First-principles data

## ordered In₀.₅Ga₀.₅N (Pmn2₁)
CHGNet 0.3.0 (machine-learned potential) results
Hill-averaged shear modulus G_H: 43.08 GPa
isotropic Young's modulus in the Voigt–Reuss–Hill (VRH) scheme: 116.8 GPa
Poisson's ratio (Voigt–Reuss–Hill average): 0.356
Vickers hardness predicted by an empirical model: 6.505 GPa
polycrystalline P-wave velocity: 5.466 km/s
isotropic aggregate V_S: 2.585 km/s

## Cd₂Hg₂SeTe₃ (R3m)
Stillinger-Weber (force field) results
Hill-averaged shear modulus G_H: 18.15 GPa
isotropic Young's modulus in the Voigt–Reuss–Hill (VRH) scheme: 47.94 GPa
elastic tensor component C11: 71.36 GPa
elastic tensor component C12: 32.89 GPa
elastic tensor component C13: 29.79 GPa
elastic tensor component C33: 73.15 GPa

## Na₂TaNbO₆ (P4mm)
MACE-MPA-0 (machine-learned potential) results
Hill-averaged shear modulus G_H: 64.08 GPa
isotropic Young's modulus in the Voigt–Reuss–Hill (VRH) scheme: 165.8 GPa
elastic tensor component C11: 276.9 GPa
elastic tensor component C12: 130.0 GPa
elastic tensor component C13: 85.16 GPa
elastic tensor component C33: 143.3 GPa

## Cd3PbSn2S6 (Pm)
PET-MAD-S 1.6 (machine-learned potential) results
Hill-averaged shear modulus G_H: 23.85 GPa
isotropic Young's modulus in the Voigt–Reuss–Hill (VRH) scheme: 61.50 GPa
highest Gamma-point phonon wavenumber of the calculated cell: 259.4 cm^-1
Poisson's ratio (Voigt–Reuss–Hill average): 0.289
polycrystalline P-wave velocity: 3.698 km/s
isotropic aggregate V_S: 2.014 km/s

## WMoN2 (P3m1)
MACE-MPA-0 (machine-learned potential) results
Hill-averaged shear modulus G_H: 51.91 GPa
isotropic Young's modulus in the Voigt–Reuss–Hill (VRH) scheme: 143.5 GPa
elastic tensor component C11: 287.9 GPa
elastic tensor component C12: 201.1 GPa
elastic tensor component C13: 127.2 GPa
elastic tensor component C33: 338.8 GPa

## fergusonite LaNbO4 (C2/c)
SevenNet-0 (machine-learned potential) results
remark: doubtful: this method may have relaxed the cell to another structure than the given one
Hill-averaged shear modulus G_H: 29.04 GPa
isotropic Young's modulus in the Voigt–Reuss–Hill (VRH) scheme: 79.80 GPa

## ThAl₃ (P6₃/mmc)
MACE-MPA-0 (machine-learned potential) results
Hill-averaged shear modulus G_H: 42.37 GPa
isotropic Young's modulus in the Voigt–Reuss–Hill (VRH) scheme: 111.1 GPa
elastic tensor component C11: 135.5 GPa
elastic tensor component C12: 75.74 GPa
elastic tensor component C13: 75.41 GPa
elastic tensor component C33: 163.9 GPa

## Ta₂TiVC₄ (C2/m)
PET-OMAD-S (machine-learned potential) results
Hill-averaged shear modulus G_H: 166.1 GPa
isotropic Young's modulus in the Voigt–Reuss–Hill (VRH) scheme: 416.6 GPa
Poisson's ratio (Voigt–Reuss–Hill average): 0.254
polycrystalline P-wave velocity: 6.959 km/s
isotropic aggregate V_S: 3.995 km/s
θ_D from the mean sound velocity: 610.2 K

## Al₅Ga₃C₂O₈ (P1)
MACE-MPA-0 (machine-learned potential) results
Hill-averaged shear modulus G_H: 54.23 GPa
isotropic Young's modulus in the Voigt–Reuss–Hill (VRH) scheme: 139.3 GPa
highest Gamma-point phonon wavenumber of the calculated cell: 785.9 cm^-1
mixing enthalpy with respect to Cmc21 Al₄CO₄ and Cmc21 Ga₄CO₄: 2.636 meV atom⁻¹
Poisson's ratio (Voigt–Reuss–Hill average): 0.284
polycrystalline P-wave velocity: 7.178 km/s

## BaSrZrTiO₆ (Pmmm)
SevenNet-0 (machine-learned potential) results
Hill-averaged shear modulus G_H: 84.65 GPa
isotropic Young's modulus in the Voigt–Reuss–Hill (VRH) scheme: 216.0 GPa
highest Gamma-point phonon wavenumber of the calculated cell: 759.5 cm^-1

## SnPb₂GeSi₈ (Cm)
MACE-MPA-0 (machine-learned potential) results
Hill-averaged shear modulus G_H: 27.07 GPa
isotropic Young's modulus in the Voigt–Reuss–Hill (VRH) scheme: 71.33 GPa
highest Gamma-point phonon wavenumber of the calculated cell: 406.6 cm^-1
mixing enthalpy with respect to Cm Sn₃GeSi₈ and Cm Pb₃GeSi₈: 0.681 meV atom⁻¹

## Sn₃SiS₄Se₄ (P1)
MACE-MPA-0 (machine-learned potential) results
Hill-averaged shear modulus G_H: 9.35 GPa
isotropic Young's modulus in the Voigt–Reuss–Hill (VRH) scheme: 23.08 GPa
highest Gamma-point phonon wavenumber of the calculated cell: 469.6 cm^-1
mixing enthalpy with respect to P1 SiSSe and P1 SnSSe: -21.18 meV atom⁻¹

## CaPbMo₂O₈ (I4̄)
CHGNet 0.3.0 (machine-learned potential) results
Hill-averaged shear modulus G_H: 17.35 GPa
isotropic Young's modulus in the Voigt–Reuss–Hill (VRH) scheme: 47.92 GPa
elastic tensor component C11: 98.99 GPa
elastic tensor component C12: 62.05 GPa
elastic tensor component C13: 53.45 GPa
elastic tensor component C33: 77.12 GPa

## sphalerite (ZnS)
Stillinger-Weber (force field) results
Hill-averaged shear modulus G_H: 21.83 GPa
isotropic Young's modulus in the Voigt–Reuss–Hill (VRH) scheme: 59.96 GPa
elastic tensor component C11: 104.5 GPa
elastic tensor component C12: 66.14 GPa
elastic tensor component C44: 23.80 GPa
Poisson's ratio (Voigt–Reuss–Hill average): 0.373
experiment: shear modulus = 31.5 GPa (sphalerite, 298 K, isotropic average), Young's modulus = 75 GPa (zincblende), C11 = 102.9 GPa (sphalerite, single crystal), C12 = 65.3 GPa (cubic, 293 K), C44 = 46.1 GPa (at room temperature, on a single crystal), Poisson's ratio = 0.29 (sphalerite, CVD material)

## AlBAs₂ (P4̄m2)
DFT (PBE) results
Hill-averaged shear modulus G_H: 61.26 GPa
isotropic Young's modulus in the Voigt–Reuss–Hill (VRH) scheme: 149.4 GPa
highest Gamma-point phonon wavenumber of the calculated cell: 591.6 cm^-1
Poisson's ratio (Voigt–Reuss–Hill average): 0.220
polycrystalline P-wave velocity: 6.371 km/s
isotropic aggregate V_S: 3.818 km/s

## Lu3ScAu4Sn4 (P-43m)
r2SCAN+rVV10 results
Hill-averaged shear modulus G_H: 50.59 GPa
isotropic Young's modulus in the Voigt–Reuss–Hill (VRH) scheme: 130.0 GPa
highest Gamma-point phonon wavenumber of the calculated cell: 220.1 cm^-1
mixing enthalpy with respect to F4̄3m ScAuSn and F4̄3m LuAuSn: 2.184 meV atom⁻¹
Poisson's ratio (Voigt–Reuss–Hill average): 0.285
polycrystalline P-wave velocity: 3.930 km/s